First-principles data

A (0 2 3) slab of Ir₂Ru₆V [Cmcm] was studied in DFT (r2SCAN), where its surface energy per unit area equals 3.06 J m-2. Within r2SCAN+U+rVV10, CaO₈Ti₄ [P1̄] is found to have an average volume per atom of 13.1 A^3/atom. Within DFT (r2SCAN), Co₇Fe [Fm3̄m] is found to have a bulk modulus B0 of 206 GPa. Within DFT-PBEsol, Hf₅NSi₃ [P6₃/mcm] is found to have a bulk modulus B0 of 175 GPa. N₃Ti₄ [Cmmm] was studied in DFT (r2SCAN), where its crystal density equals 5.17 g/cm³, its energy above the convex hull of competing phases equals 14 meV per atom, its atomisation energy per atom equals 6.48 eV atom⁻¹ and its density of states at the Fermi energy equals 0.52 per eV per atom. As₃Ba₂Pa [C2/m] was studied in r2SCAN+rVV10, where its bulk modulus B0 equals 56 GPa. A (011̄5) slab of Ca₇Cd₄Sb₄Te₅ [P3̄m1] was studied in r2SCAN+rVV10, where its VBM depth below vacuum equals 4.05 eV. Within the study of adsorption in HSE06 (starting from r2SCAN's structures), a (0 1 0) slab of As₄BeSi₂Zn [Pc] is found to have an Ead of H using HSE06 of -0.36 eV. Within hybrid DFT (HSE06), GeO₈Th₃ [I4̄2m] is found to have an E_form of -3.38 eV atom⁻¹. Within DFT (r2SCAN), Bi₂OSr₄ [I4/mmm] is found to have an E_form of -1.72 eV atom⁻¹. Within r2SCAN+rVV10, a (0 1 0) slab of CdSiP₂ (cadmium silicon phosphide) [Pna2₁] is found to have a VBM depth below vacuum of 5.77 eV. Within DD-r2SCANH with spin-orbit coupling, ThCd3P2Se2 [R3m] is found to have a calculated band-gap energy of 2.08 eV. Na2BaCu4O8 [Immm] was studied in DFT (r2SCAN), where its elastic shear modulus equals 24 GPa and its Young modulus equals 64 GPa. Within DFT (r2SCAN), Ni3Rh2Pt4Ag2 [R-3m] is found to have an E_form of -0.04 eV atom⁻¹. Within DFT (r2SCAN), Al₄Nb₁₀Zn [P2/m] is found to have a crystal density of 7.18 g/cm³, an energy above the convex hull of competing phases of 14 meV per atom, an atomisation energy per atom of 5.65 eV atom⁻¹ and a density of states at the Fermi energy of 0.74 per eV per atom. NZr₂ [I4₁/amd] was studied in DFT-PBEsol, where its bulk modulus B0 equals 171 GPa. Within hybrid DFT (HSE06), CdMg₁₅O₁₆ [Cmmm] is found to have a bandgap calculated with spin–orbit coupling (SOC) of 5.50 eV, a crystal density of 3.99 g/cm³ and an energy above the convex hull of competing phases of 23 meV per atom. FeLi₂Ni₃O₈Sc₂ [C2] was studied in r2SCAN+U, where its E_form equals -2.29 eV atom⁻¹. Within r2SCAN+rVV10, monoclinic double perovskite CaMoO₆Sr₂ is found to have a net magnetization of 0.00 μB per atom. Within r2SCAN+rVV10, Al₂O₁₂Si₄ [P1̄] is found to have an E_form of -2.90 eV atom⁻¹. FeLiO₇Sb₂ [C222₁] was studied in r2SCAN+U, where its E_form equals -1.76 eV atom⁻¹. Within hybrid DFT (HSE06), Ba₁₂F₁₉H₅ [P4̄2m] is found to have a calculated band-gap energy of 4.36 eV. C₄MgOSi₄ [P3m1] was studied in r2SCAN+rVV10, where its average volume per atom equals 10.2 A^3/atom. NbPt3 [Pmmn] was studied in DFT (r2SCAN), where its average volume per atom equals 15.6 A^3/atom. Measurements on NbPt3 (P21/m) find a volume of 15.35 Å³/atom (diffraction). NpB6O12 [P1] was studied in r2SCAN+rVV10, where its elastic shear modulus equals 31 GPa and its Young modulus equals 76 GPa. BiCu₃La₂O₁₀RbSr₂ [P1̄] was studied in DFT (r2SCAN), where its bulk modulus B0 equals 59 GPa. Within r2SCAN+rVV10, Y3HO3ClF [P-3m1] is found to have a bulk modulus B0 of 56 GPa. Ca3HgTe3Se [Pm-3m] was studied in r2SCAN+rVV10, where its calculated band-gap energy equals 0.00 eV. Within DFT (r2SCAN), CsN₃Zr₂ [I4/mmm] is found to have a net magnetization of 0.00 μB per atom. Within DFT (r2SCAN), BeNa₂Se₄Si [Pc] is found to have a bulk modulus B0 of 32 GPa. F₃₅K₁₇Mg₉OSr [I4mm] was studied in r2SCAN+rVV10, where its net magnetization equals 0.00 μB per atom. MgO₃Ti₂ [R3̄m] was studied in DFT (r2SCAN), where its crystal density equals 4.94 g/cm³, its energy above the convex hull of competing phases equals 77 meV per atom and its atomisation energy per atom equals 6.05 eV atom⁻¹.